DFT results

Q: What does r2SCAN+U give for Bi2MoO6 in Fmm2?
A: The ΔH$_{f}$ is -1.70 eV/atom.

Task: estimate the a hybrid's calculation of manganese's light (HSE06 ΔSCF on r2SCAN+U's structure, scaled to measurement) result for wolframite-type TaInO$_{4}$ (ion: Mn4+, site: In).
Answer: spectral position of the Mn(IV) ²E line 1.87 eV